Formula; Symmetry; Case; Functional; Theoretical E_gap [eV]; measured
MgAlIn₂; I4̄m2; +1.5% equibiaxial strain in (001); HSE06; 0.00; -
Na2CdSiSe4; I-4; -; DD-RSH-CAM; 3.67; -
MgNiAgIn; F-43m; -; HSE06; 0.00; -
Na₂ZrO₃ (sodium zirconate); Cmmm; -; MS2; 3.60; -
TlGaF₄; P4/mmm; in the CsGaF₄ lattice; TASK; 6.49; -
ordered BaMg₀.₅Cd₀.₅ZnSe₃; C2/m; -0.8% equibiaxial strain in (010); mBJ; 2.79; -
Mg₆TeS₅; P31m; -; HSE06; 3.96; -
MgAg₂SiS₄; I4̄; -; r2SCAN+rVV10; 2.25; -
KSiH₃ (potassium silanide); P2₁/m; in the RbSiH₃ lattice; SCAN+rVV10; 2.37; -
KTaO3; R-3; -; HSE06; 5.64; KTaO3 (perovskite): band gap = 3.5 eV (indirect)
ordered Cd₀.₇₅Hg₀.₂₅F₂; Pm; -; PBEsol+D3(BJ); 2.16; -
YSc₃In₂N₆; P3m1; ε_biax = +4.5% in the (101̄0) plane, all other strains zero; r2SCAN; 0.82; -
RhAl₅; I4/mcm; -; HSE06; 0.00; -
RbMg₄P₂As; P4/mmm; -; vdW-DF-C09; 1.18; -
AuAg₃; Pmm2; -; HSE06; 0.00; -
Rb₂TeBrCl₅; Cm; -; r2SCAN+D3(BJ)-ATM; 2.64; -
L10 manganese aluminum; -; under uniaxial strain of -0.5% in the [100] direction; r2SCAN+SOC; 0.00; -
η-AuSn₄; Ccce; under uniaxial strain of +3% in the [100] direction; PBEsol+SOC; 0.00; -
LaH₂I; P3̄m1; -; DD-r2SCANH; 3.67; -
Sr3Zn3BiAs2H3; R3; at 7.5 GPa; PBEsol+U; 0.93; -
LaGe₂Al₂; I4/mmm; -; PBEsol; 0.00; LaGe2Al2 (P-3m1): band gap = 0 eV (a metal, no gap)
InSb (indium antimonide); I4/m; in the InBi lattice; HSE06; 0.00; unstrained InSb (zinc blende, F-43m): band gap = 0.23 eV (literature experimental data extrapolated to 0 K)
C₆N₄ (tetracyanoethylene); P2₁/c; at 1.5 GPa; HSE06+D3(BJ); 2.98; -
CdP₂ (cadmium diphosphide); P6₃/mmc; -; HSE06; 0.00; CdP2 (phase not stated): band gap = 2.02 eV
NbMoN; Pmn2₁; -; LDA; 0.00; -
NaVCl6; R-3; -; HSE06; 1.97; -
ZnRh₂; Fd3̄m; in the MgRh₂ lattice; WC; 0.00; -
MgGa₂GeN₄; I4̄2m; under uniaxial strain of -1.5% in the [001] direction; HSE06; 3.42; -
Li₃AlGa₂O₆; P3̄1m; -; evGW0@PBEsol; 7.09; -
ordered PbSe₀.₇₅Te₀.₂₅; R3̄m; -; HISS; 0.97; -
HfTiTe4; I-4m2; -; PBEsol+DMFT; 0.00; -
HgBi2F8; C2/m; -; evGW0@PBEsol; 5.76; -